Measurements on In2Ga3N5 (alloy, P63mc) find a band gap of 2.05 eV (film, optical transmission). When In2Ga3N5 (Imm2) is calculated with r²SCAN0, the computed direct band gap is 2.577 eV.

We ran SCAN on V₂W₃C₂N₃ (P6̄m2, no. 187) and found that its N(E) within ~0.2 eV of EF is 0.233 states/eV per atom.